We ran WC on trigonal MnAs2O6 [P-31m] (up-up-down magnetic order) and found that its computed band gap is 0.46 eV.

We ran LDA on MgFe2B2 [I4/mmm] (remark: not the ground state) and found that its computed band gap is 0.00 eV.

We ran HSE06 on MgMn3SeSTe2 [Cm] (on the lattice of MgCd3SeSTe2) and found that its mean distance to the nearest neighbour is 2.625 Å and its mean distance from the Mn site to its 4 nearest neighbours is 2.719 Å.

We ran HSE06 on tetragonal Pt4Zr3Sb4 [I-42m] and found that its mean electron mass is 0.36 m_e.

We ran r2SCAN on orthorhombic TaY3O7 [Cmcm] ((010) biaxial strain, ε = -3%) and found that its hole mass (harmonic mean over directions) is 1.800 m_e, its energy relative to the unstrained cell is 27.03 meV/atom and its mean in-plane stress, positive in tension is -11.05 GPa.

We ran PET-OMat-S (machine-learned potential) on tetragonal InPt2Cr [P4/mmm] and found that its volume is 16.5 Å³/atom.

When rhombohedral NbFeO3 [R-3c] is calculated with LDA, the density of states within about 0.2 eV of the Fermi level is 0.947 states/eV per atom, the spin polarisation near the Fermi level is -85.03 % and the largest spin moment on one atom is 3.177 μB.

When LiBr [P63mc] (at 3 GPa) is calculated with GLLB-SC, the mean electron mass is 0.42 m_e.

We ran SevenNet-0 (machine-learned potential) on CuY2PSe2 [I-4m2] (remark: doubtful: the cell is unstable against strain in DFT) and found that its bulk modulus is 53 GPa.

When tetragonal Zn4AuBa5 [P4/mmm] is calculated with PET-MAD-S 1.6 (machine-learned potential), the volume is 33.2 Å³/atom.

We ran EAM (force field) on monoclinic Al9Ag2Cu4 [C2/m] (uniaxial [010] strain of -0.75%) and found that its energy relative to the unstrained cell is 0.305 meV/atom and its uniaxial stress, positive in tension is -0.853 GPa.

When Li5PTe [P4/mmm] is calculated with OFR2, the volume is 16.8 Å³/atom.

When rhombohedral Na2KP [R3m] is calculated with PET-MAD-S 1.6 (machine-learned potential), the energy of formation is -0.38 eV/atom.

When cubic MoTl4S4 [P-43m] is calculated with LDA, the energy of formation is -0.32 eV/atom.

We ran HSE06 on monoclinic ordered TiSi1.25Ge0.75 [Cm] and found that its computed band gap is 0.00 eV.

When orthorhombic HgGe2SnS4 [Cmmm] is calculated with r2SCAN, the density of states within about 0.2 eV of the Fermi level is 0.139 states/eV per atom.

We ran MACE-MPA-0 (machine-learned potential) on rhombohedral Ni6Fe [R-3m] and found that its lowest optical phonon at the zone centre (negative if imaginary) is 63.72 cm⁻¹.

When rhombohedral CSi5 [R32] ((0001) biaxial strain, ε = +0.5%) is calculated with HSE06, the lattice constant a is 6.196 Å, the lattice constant c is 17.58 Å, the density is 2.599 g/cm³, the mean distance to the nearest neighbour is 2.033 Å, the shortest distance from C to its first shell of neighbours is 1.739 Å and the longest distance from C to its first shell of neighbours is 1.739 Å.

We ran HSE06 on Mg2GdPd [I4/mmm] and found that its volume is 20.9 Å³/atom.

We ran PBEsol on monoclinic HfCs2O3 [P21/c] (remark: without LO-TO splitting) and found that its top optical phonon is 770 cm-1.

We ran RPA@PBEsol on hexagonal PdCo3 [P-6m2] (treated as non-magnetic) (remark: doubtful: it includes the strain energy of another functional's geometry) and found that its energy relative to the ferromagnetic start is 424.8 meV per Co atom.

When tetragonal In2Cu2NiPdZr2 [P-4m2] is calculated with AM05, the density of states within about 0.2 eV of the Fermi level is 0.423 states/eV per atom.

When monoclinic C14H18Cu2Cl4N2 [C2/m] is calculated with r2SCAN+D3(BJ) (remark: doubtful: the gap is so narrow that the bands may be crossed or inverted), the computed band gap is 0.14 eV.

When trigonal AlGa2NP2 [P3m1] is calculated with r2SCAN, the lattice constant a is 3.643 Å, the lattice constant c is 17.95 Å, the density is 3.901 g/cm³ and the mean distance to the nearest neighbour is 2.147 Å.

We ran rigid-ion Morse (force field) on rock-salt CoO [Fm-3m] (+1.6% biaxial strain in the (110) plane, other dimensions held) (remark: not the ground state) and found that its energy relative to the unstrained cell is 5.578 meV/atom and its mean in-plane stress, positive in tension is 5.627 GPa.

When hexagonal PbZnMg [P63/mmc] is calculated with HSE06, the computed band gap is 0.00 eV.

We ran WC on Fe2Ga [P-3m1] and found that its density of states within about 0.2 eV of the Fermi level is 0.533 states/eV per atom, its mean Fermi velocity is 4.803 10⁵ m/s, its spin polarisation near the Fermi level is -27.87 % and its largest spin moment on one atom is 2.299 μB.

When URhGa5 [P4/mmm] is calculated with r2SCAN (remark: without LO-TO splitting), the top optical phonon is 251 cm-1.

When Cs2NaAsF6 [Fm-3m] is calculated with LDA, the computed band gap is 4.56 eV.

When orthorhombic Ga2BN3 [Imm2] is calculated with revTPSS, the hole mass (harmonic mean over directions) is 0.452 m_e.

When cubic Pt3Co [Pm-3m] ((110) biaxial strain, ε = -1%) is calculated with vdW-DF-cx, the volume is 14.1 Å³/atom. Measurements on unstrained Pt3Co (Pm-3m) find a volume of 14.06 Å³/atom (diffraction).

When Pt5Sn2 [P4/mmm] is calculated with r2SCAN, the lattice constant a is 4.020 Å, the lattice constant c is 7.604 Å, the density is 16.39 g/cm³, the mean distance to the nearest neighbour is 2.740 Å, the shortest distance from Sn to its first shell of neighbours is 2.704 Å and the longest distance from Sn to its first shell of neighbours is 2.843 Å.